First-principles data

We ran r2SCAN+U on Cl6MnV in C2, monoclinic and found that its formation energy is -1.37 eV/atom.
When CoGaHf in P-62m, hexagonal is calculated with r2SCAN meta-GGA, the density is 11.27 g/cm³, the cohesive energy is 5.16 eV/atom and the states at Fermi level is 0.58 per eV per atom.
When Sb2SiZn in I-42d, tetragonal is calculated with HSE06 hybrid DFT, the formation energy is -0.04 eV/atom.
When AgF4Rb in C2/m, monoclinic is calculated with r2SCAN meta-GGA, the magnetic moment is 0.00 μB/atom.
We ran r2SCAN+rVV10 on S12Sn2Ti5 in P2/m, monoclinic and found that its density is 3.53 g/cm³ and its cohesive energy is 4.87 eV/atom.
We ran r2SCAN meta-GGA on O7P2Re in Pnnm, orthorhombic and found that its volume is 14.6 Å³/atom.
We ran r2SCAN+rVV10 on Bi2MnFeO6 in Cm and found that its magnetic moment is 0.10 μB/atom.
We ran r2SCAN+U+rVV10 on Cl6PdTi in C2, monoclinic (NSP calculation) and found that its density is 3.16 g/cm³.
We ran HSE06 hybrid DFT on BKO6Si2 in P1, triclinic and found that its calculated least direct gap is 6.49 eV.
We ran r2SCAN+rVV10 on Sb3Zr5 in P63/mcm, hexagonal and found that its density is 7.63 g/cm³, its energy above competing phases is 20 meV/atom, its cohesive energy is 5.58 eV/atom and its states at Fermi level is 0.70 per eV per atom.
When Nd2O6 in P6/m, hexagonal is calculated with r2SCAN meta-GGA (remark: 4f moments left out), the magnetic moment is 0.00 μB/atom.
We ran r2SCAN+rVV10 on AuI4K2 in P4/mmm, tetragonal and found that its formation energy is -0.95 eV/atom.
When dibromogermane (GeH2Br2) in P21, monoclinic is calculated with r2SCAN+D4, the volume is 22.5 Å³/atom.
When lead hexafluorosilicate (PbSiF6) in R-3, rhombohedral is calculated with r2SCAN meta-GGA, the energy to give off F2 is 8.34 eV per molecule and the mass that the first step gives off as F2 is 10.9 %.
When LaHSe in P63/mmc is calculated with r2SCAN meta-GGA, the formation energy is -1.76 eV/atom.
We ran r2SCAN meta-GGA on Cr5KS8 in C2/m, monoclinic and found that its magnetic moment is 0.00 μB/atom.
When CrTaF8 in C2/c is calculated with r2SCAN+U, the calculated least direct gap is 3.59 eV.
We ran r2SCAN meta-GGA on ordered ScIn0.5Ga0.5 in Cmcm, orthorhombic (remark: the magnetic order is undecided) and found that its largest atomic moment is 0.17 μB, its magnetisation is 0.09 T, its size of the spin polarisation at Fermi level is 34 % and its lead of parallel spins over the best other order is 3.6 meV per magnetic atom.
We ran PBEsol+U+V (U and V by linear response) on Tl4Cu2Fe4O9 in C2 (element: Fe) and found that its largest moment of an atom by PBEsol+U+V is 3.62 μB.
When LaI3 in P63/m is calculated with r2SCAN+rVV10, the magnetic moment is 0.00 μB/atom.
When GdSb in Fm-3m is calculated with r2SCAN meta-GGA, the largest atomic moment is 7.09 μB, the magnetisation is 0.00 T, the size of the spin polarisation at Fermi level is 0.0 % and the lead of parallel spins over the best other order is -8 meV per magnetic atom.
When beta-beryllium hydroxide is calculated with r2SCAN meta-GGA, the volume is 7.4 Å³/atom. In the lab, it shows a volume of 7.38 Å³/atom (diffraction).
We ran HSE06 hybrid DFT on gallium vanadate (GaVO4) in Cmcm, orthorhombic and found that its calculated band gap is 4.76 eV.
When KTiTaO5 in P21/m is calculated with r2SCAN+U, the volume is 15.2 Å³/atom.